compound, space group, system, functional, remark, result, experimental value
(010)-oriented Sr2Au3Ag surface, Cm, slab thickness = 7.1 Å, r2SCAN, -, surface energy 0.8 J/m², -
ScPdGa4, P21/m, "Ge substituting for Ga (5-fold site), 1 in 16", r2SCAN, -, substitution energy 0.6 eV, -
Hf4Cr2CN5, P-3m1, "v_C⁰ center, 48-atom cell, μi = μi(pure element)", PET-OMat-S (machine-learned potential), -, formation energy 2.1 eV, -
tungsten diboride (WB2), R-3m, "(11-20) surface plane, slab thickness = 9.0 Å", HSE06, -, density of states within about 0.2 eV of the Fermi level 0.298 states/eV per atom, -
Ni3AlZn2Ga, C2/m, -, PBEsol, -, density of states within about 0.4 eV of the Fermi level 0.477 states/eV per atom; energy of mixing from Ni3Zn3Ga and Ni3Al3Ga in the R-3m structure 5.868 meV/atom, -
RbCuO, I4/mmm, "Zn substituting for Cu, 1 in 12", r2SCAN, "doubtful: the cells may be in different spin or electronic states, so their differences needn't come from the stated change", calculated widest gap near the Fermi level 1.056 eV, -
W6AgRh17, C2, -, PBEsol, -, density of states within about 0.4 eV of the Fermi level 0.699 states/eV per atom, -
ZrV3Mo2Ge4, Amm2, -, PBEsol, -, volume 15 Å³ per atom, -
Ga3NP2, Imm2, "As_P center, site fraction 1/10", r2SCAN, -, calculated widest gap near the Fermi level 0.583 eV; calculated gap between filled and empty levels 0.583 eV, -
ferroelectric LiNbO3, R3c, -, HSE06, -, calculated band gap 5.1 eV, band gap 4.0 eV (trigonal)
In2GaTe2Se, I4mm, "v_Ga⁰ center, supercell of 30 atoms", r2SCAN+D3(BJ), -, density of states within about 0.4 eV of the Fermi level 0.377 states/eV per atom, -
V5W3Sn, Imm2, -, r2SCAN, -, density of states within about 0.4 eV of the Fermi level 0.941 states/eV per atom; energy of mixing from V8Sn and W8Sn in the I4/mmm structure -1.173 meV/atom, -
MgAuCu2, I4/mmm, -, HSEsol+SOC, -, calculated band gap 0.0 eV, -
CaTiIrGa, F-43m, -, DD-PBE0, -, calculated band gap 0.9 eV, -
BaCoF6, R-3m, "v_Ba⁰ center, supercell of 32 atoms", r2SCAN+rVV10, -, net spin moment of the cell 18 μB; largest spin moment on one atom 3.233 μB, -
Y2HfGa2, -, "(100)-oriented film, thickness: approx. 14 Å, indexing: ordered cell", HSE03, -, calculated band gap 0.0 eV, -
Sb2AsS2, C2/m, "In_Sb center (3-fold site), site fraction 1/12", SevenNet-l3i5+D3(BJ) (machine-learned potential), -, substitution energy -0.1 eV, -
AsP5, -, two-dimensional crystal, LAK, doubtful, ionization potential 5.4 eV, -
SrCuSi3, I4mm, "v_Sr⁰ center, supercell of 25 atoms", r2SCAN+D3(BJ)-ATM, -, density of states within about 0.4 eV of the Fermi level 0.268 states/eV per atom, -
Cd4Hg3S6Se, P1, -, PBEsol, -, calculated gap between filled and empty levels 0.123 eV, -
La5Pd5Zn2, C2/m, "v_La⁰ center (10-fold site), 36-atom cell, μi = μi(pure element)", PBEsol, -, formation energy 2.2 eV, -
Zr4NS, I41md, "(110) surface, 8.4 Å film", r2SCAN+SOC, doubtful: it includes the strain energy of another functional's geometry, surface energy 1.9 J/m², -
(101)-oriented PtTe surface, P4_2/mmc, slab thickness = 3.4 Å, PBEsol, -, calculated band gap 0.0 eV, "bulk PtTe (R-3m): band gap 0 eV (a metal, no gap)"
LaNi3Cu2, P6/mmm, "v_La⁰ center, supercell of 36 atoms", r2SCAN, -, mean outward shift of the defect site's first shell of neighbours -0.044 Å; largest shift of a host atom 0.442 Å, -
(100)-oriented GdFe2B2 surface, I4/mmm, slab thickness = 3.6 Å, PBEsol, -, surface energy 2.4 J/m², -
Ta7VC8, P-1, "Va_Ta⁰ center (site 4 of 4), supercell of 32 atoms", HSE06, -, density of states within about 0.4 eV of the Fermi level 0.258 states/eV per atom, -
CrSeI, Pmmn, "two-dimensional crystal, thickness 1 layer", r2SCAN+rVV10+SOC, -, "largest spin moment on one atom 3.150 μB; largest orbital moment on one atom, in size 0.020 μB", -
Zr6C3N, C2, -, LDA, -, density of states within about 0.4 eV of the Fermi level 0.485 states/eV per atom, -
Y5Fe2, C2/c, -, MACE-MPA-0 (machine-learned potential), -, lowest optical phonon at the zone centre (negative if imaginary) 62.13 cm⁻¹, -
(110)-oriented Ca3Pd2As4 surface, C2/m, slab thickness = 8.1 Å, HSE12s+SOC, doubtful: it includes the strain energy of another functional's geometry, surface energy 0.7 J/m², -
(110)-oriented TiVO4 surface, C222_1, slab thickness = 4.6 Å, PBEsol, -, electron affinity 5.2 eV, -
(110)-oriented CuSnSb surface, F-43m, slab thickness = 9.1 Å, HISS, doubtful, work function 4.6 eV, -